Calculated properties

As measured, undoped Mg2O4Si (forsterite, Pnma) has a band gap of 7.8 eV. Fe substituting for Mg (Fe<sub>Mg</sub>) (site 2 of 3) in modified spinel Mg<sub>2</sub>O<sub>4</sub>Si (1 out of 16) was studied in DFT-HSE06, where its calculated widest gap near the Fermi level equals 4.170 eV, its calculated gap between filled and empty levels equals 4.170 eV, its net spin moment of the cell equals 4 μB and its largest spin moment on one atom equals 3.544 μB. As measured, undoped AlAs (F-43m) has a band gap of 2.16 eV (298 K). Within DFT-r2SCAN, Sb substituting for As (Sb<sub>As</sub>) in AlAs (P4<sub>2</sub>/mnm, #136) (1 out of 16) is found to have a calculated widest gap near the Fermi level of 1.672 eV and a calculated gap between filled and empty levels of 1.672 eV. Within r²SCAN+rVV10, W substituting for Ni (W<sub>Ni</sub>) in γ-Ni<sub>2</sub>O<sub>4</sub>Si (x_W = 25%) is found to have a calculated widest gap near the Fermi level of 0.472 eV and a calculated gap between filled and empty levels of 0.000 eV. Measurements on Ba2BiNbO6 (double perovskite, R-3) find a band gap of 2.8 eV (film, 300 K, UV-vis-NIR absorption). Within DFT-HSE06, neutral Nb on the Bi site (Nb<sub>Bi</sub>) in Ba<sub>2</sub>BiNbO<sub>6</sub> (I4/m, #87) (supercell size: 40 atoms) is found to have a calculated widest gap near the Fermi level of 1.447 eV, a calculated gap between filled and empty levels of 0.000 eV, a net spin moment of the cell of 2 μB and a largest spin moment on one atom of 0.795 μB. Cd<sub>7</sub>S<sub>5</sub>Se<sub>2</sub> (I-4m2, #119) was studied in r²SCAN0+SOC, where its calculated widest gap near the Fermi level equals 2.659 eV and its calculated gap between filled and empty levels equals 2.659 eV. Measurements on undoped CdSnO3 (ilmenite, R-3) find a band gap of 3.07 eV. Within DFT-r2SCAN, P substituting for Sn in ilmenite CdSnO3 (R-3) (1 in 8) is found to have a calculated widest gap near the Fermi level of 1.569 eV and a calculated gap between filled and empty levels of 0.000 eV. Within DFT-PBEsol, Br substituting for I (Br<sub>I</sub>) (site 2 of 2) in a sheet of Bi<sub>2</sub>I<sub>2</sub>SSe (1 out of 12) is found to have a calculated widest gap near the Fermi level of 1.577 eV and a calculated gap between filled and empty levels of 1.577 eV. A neutral Ge vacancy in GeSiN2O (Pmm2) (40-atom cell) was studied in DFT-r2SCAN, where its calculated widest gap near the Fermi level equals 2.265 eV and its calculated gap between filled and empty levels equals 0.930 eV. Te substituting for I (Te<sub>I</sub>) (next to 2 In, 3 Rb and 1 Tl) in I<sub>4</sub>InRb<sub>2</sub>Tl (P2/m, #10) (1 out of 16) was studied in DFT-PBEsol, where its calculated widest gap near the Fermi level equals 1.671 eV and its calculated gap between filled and empty levels equals 0.133 eV. Within DFT-PBEsol, Nb substituting for Ta in Na3TaS4 (I-42m) (1 in 5) is found to have a calculated widest gap near the Fermi level of 2.596 eV and a calculated gap between filled and empty levels of 2.596 eV. Within PBEsol+D3, Hg substituting for Zn in CdZnSi2P4 (I-4) (1 in 5) is found to have a calculated widest gap near the Fermi level of 1.307 eV and a calculated gap between filled and empty levels of 1.307 eV. Sb substituting for Se (Sb<sub>Se</sub>) in K<sub>2</sub>PbSSe (P-1, #2) (1 out of 6) was studied in HISS, where its calculated widest gap near the Fermi level equals 0.825 eV, its calculated gap between filled and empty levels equals 0.628 eV, its net spin moment of the cell equals 1 μB and its largest spin moment on one atom equals 0.411 μB. In experiments on undoped SrSnO3 (perovskite, Pnma), the optical gap is 4.06 eV. Within r²SCAN+D3(BJ), F substituting for O (site 1 of 4) in SrSnO3 (C2221) (1 in 24) is found to have a calculated widest gap near the Fermi level of 2.338 eV and a calculated gap between filled and empty levels of 0.000 eV. Within r²SCANh, a neutral missing In atom (v<sub>In</sub>) in HInK (R-3m, #166) (supercell size: 24 atoms) is found to have a calculated widest gap near the Fermi level of 0.347 eV and a calculated gap between filled and empty levels of 0.000 eV. Within DFT-PBEsol, AlNbO<sub>6</sub>Sr<sub>2</sub> (I4/m, #87) is found to have a calculated widest gap near the Fermi level of 3.089 eV and a calculated gap between filled and empty levels of 3.089 eV. Measurements on undoped O2Zr (monoclinic, P21/c) find a band gap of 5.83 eV (direct). Within DFT-HSE06, Na substituting for Zr (Na<sub>Zr</sub>) in monoclinic O<sub>2</sub>Zr (1 out of 8) is found to have a calculated widest gap near the Fermi level of 2.934 eV, a calculated gap between filled and empty levels of 2.099 eV, a net spin moment of the cell of 3 μB and a largest spin moment on one atom of 0.846 μB.